First-principles data

CsAgBr2 (R-3m) | PBEsol | lowest Γ-point phonon frequency excluding acoustic modes (imaginary reported as negative) 48.76 cm^-1 | mean high-frequency relative permittivity 3.997 | isotropically averaged refractive index n(λ → ∞) 1.999 | optical birefringence (extraordinary minus ordinary) -0.080
In3Ga2AsSb4 (R3m), -2.25% uniaxial deformation along [0001], cell otherwise fixed | SOGGA (remark: without LO-TO splitting) | top zone-centre optical mode 247 cm^-1
Ba2AuAlO4 (P4/mmm) | PBEsol | 193 nm extinction coefficient 0.838
Sb2SSeTe (P21/m), +2% biaxial strain in the (010) plane | MACE-MPA-0+D3(BJ) (machine-learned potential) | volume 28.5 Å3/atom
MgZr3C (Pm-3m) | PBEsol | electrical resistivity at 300 K 32.0 μΩ cm
Ca4MgAg (P4/mmm) | MACE-MPA-0 (machine-learned potential) | Hill-averaged shear modulus GH 12.92 GPa | Hill-averaged Young's modulus 32.41 GPa | elastic stiffness constant C11 40.41 GPa | elastic stiffness constant C12 9.84 GPa | elastic stiffness constant C13 17.19 GPa | elastic stiffness constant C33 28.85 GPa
BiSeBr (P63mc), +2.25% biaxial strain in the (0001) plane | r²SCAN+D3(BJ) (remark: without LO-TO splitting) | top zone-centre optical mode 181 cm^-1 [measured: BiSeBr (Pnma): highest zone-centre phonon = 180 cm⁻¹ (film, Raman)]
LiBrF2 (R-3m) | PBEsol | lowest Γ-point phonon frequency excluding acoustic modes (imaginary reported as negative) 61.37 cm^-1